DFT results

compound	symmetry	system	theory	remark	result	measured
Ag₄F₅Li	R3̄m	-	SevenNet-0 (machine-learned potential)	doubtful: it relaxed to a cell whose proportions differ from the given one's by over 8%	formation energy from the elements -1.35 eV/atom	-
CoRuSn₂	P2₁	-0.5% (010) biaxial strain	DFT (PBE)	-	distance from Ru to its farthest first-shell neighbor 3.214 Å; lattice strain perpendicular to the (010) planes 0.464 %	-
AlSe₄Ta	I4₁md	-	rSCAN	-	calculated electronic band gap 0.00 eV	-
ordered PbGe₀.₂₅Sn₀.₇₅	P2	under uniaxial strain of -2% in the [001] direction	PET-OMat-S (machine-learned potential)	-	mean atomic volume 38.1 Å³/atom	-
ordered In₀.₂Ga₀.₈Sb	I4̄m2	-	DFT (PBEsol)	-	formation energy from the elements -0.10 eV/atom	-
zinc-blende CuCl	F-43m	-	DFT-LDA	-	electron band mass 0.16 m0	electron mass = 0.5 m_e (quoted handbook value)
zinc-blende gallium nitride	-	-	PBE+D3(BJ)	-	Voigt–Reuss–Hill shear modulus 104.0 GPa; VRH Young's modulus 261.3 GPa; single-crystal elastic constant C11 259.9 GPa; single-crystal elastic constant C12 138.3 GPa; single-crystal elastic constant C44 148.9 GPa	C11 = 285 GPa (4.7 K, picosecond acoustics); GaN (F-43m): Young's modulus = 293 GPa (film, Berkovich nanoindentation), C12 = 149 GPa (film, 515 nm, 295 K, surface Brillouin scattering), C44 = 157.7 GPa (film, 515 nm, 295 K, surface Brillouin scattering); GaN (P63mc): shear modulus = 118 GPa
CuAl3	Cmmm	-	PET-OMat-S (machine-learned potential)	-	formation energy from the elements -0.05 eV/atom	-
lithium scandate	P6̄m2	-	MACE-MPA-0 (machine-learned potential)	-	mean atomic volume 11.8 Å³/atom	-
MoS₄Zr	P6̄m2	-	rev-vdW-DF2	-	formation energy from the elements -1.19 eV/atom	-
Al₄NiO₇	Cmcm	-	PBE+U	-	mean atomic volume 11.5 Å³/atom	-
MoTe2	-	sheet	Stillinger-Weber (force field)	-	average two-dimensional elastic modulus E2D 80.38 N/m	-
BInP₂	P3̄m1	lattice fixed to that of ScBP₂	r2SCAN+SOC	-	calculated electronic band gap 0.00 eV	-
TiPtNi2Si4	Pm	-	DFT (PBEsol)	-	density of states within about 0.2 eV of the Fermi energy 0.479 states/eV per atom	-
Cu2SnP2Cl2	Fmm2	-	PBE+D3(BJ)	-	density of states within about 0.2 eV of the Fermi energy 0.332 states/eV per atom	-
AlAsBBi	R3m	-	DFT (PBEsol)	without LO-TO splitting	maximum zone-center phonon frequency (no LO-TO splitting) 600 cm⁻¹	-
LiBaLaTeO6	F-43m	at 16 GPa	DFT (PBEsol)	doubtful	directionally averaged hole effective mass (harmonic mean) 1.180 m0	-
Sr2H2ClBr	P4mm	-	r2SCAN meta-GGA	-	electron band mass 0.51 m0	-
rhodium	P6₃/mmc	-	DFT (PBEsol)	doubtful	⟨vF⟩ 4.240 10⁵ m/s	-
rubidium dichromate	C2/c	under uniaxial strain of -1.5% in the [010] direction	DFT-LDA	-	calculated minimum direct band gap 2.665 eV	-
tetragonal rutile tin dioxide	-	under uniaxial strain of +1% in the [100] direction	DFT (PBEsol)	-	calculated electronic band gap 0.87 eV	unstrained SnO2 (tetragonal, P42/mnm): band gap = 3.6 eV
Bi₂FeO₆Ru	R3	-3% biaxial (112̄0) strain at constant perpendicular cell length	DFT (PBE)	-	density of states within about 0.2 eV of the Fermi energy 0.567 states/eV per atom; spin polarization near EF 21.82 %; maximum local spin moment 3.418 μB	-
ordered Ta₁.₅Nb₀.₅O₅	Amm2	pressure: 4.5 GPa	PBE0@PBE	-	calculated minimum direct band gap 5.682 eV	-
ordered Mg₀.₆Cd₀.₄O	I4/mmm	-1.2% (100) biaxial strain	DFT (PBEsol)	-	calculated electronic band gap 0.90 eV	-
ordered Ba₀.₅Sr₀.₅TiO₃	P4/mmm	under uniaxial strain of -0.5% in the [001] direction	DFT (PBEsol)	-	mean atomic volume 12.2 Å³/atom	-
WMo2Si6	C222	-0.8% uniaxial strain along [001]	r2SCAN meta-GGA	-	mean atomic volume 13.3 Å³/atom	-
CaF₂HgI₂	R3̄m	-	PET-MAD-S 1.6+D3(BJ) (machine-learned potential)	-	single-crystal elastic constant C11 29.75 GPa; single-crystal elastic constant C12 7.69 GPa; single-crystal elastic constant C13 3.53 GPa; single-crystal elastic constant C33 44.83 GPa; single-crystal elastic constant C44 -9.29 GPa	-
B2 iron rhodium	Pm3̄m	-4.5% (001) biaxial strain	r2SCAN meta-GGA	-	mean atomic volume 13.1 Å³/atom	unstrained FeRh (Pm-3m): volume = 13.41 Å³/atom (diffraction)
KNi2In9	P6/mmm	-	DFT (PBEsol)	-	mean atomic volume 23.5 Å³/atom	volume = 23.64 Å³/atom (293 K, diffraction)
BGaNP	P3m1	-	DFT-LDA	-	mean atomic volume 11.6 Å³/atom	-
GeSe₄Sr₃	Pm3̄m	-	revPBE	-	K0 40 GPa	-
Co₂Ni₃Si₁₀	R3̄m	+1.6% (0001) biaxial strain	GFN1-xTB (tight binding)	-	E_strain 4.048 meV/atom; avg. in-plane stress (+ = tension) 2.637 GPa	-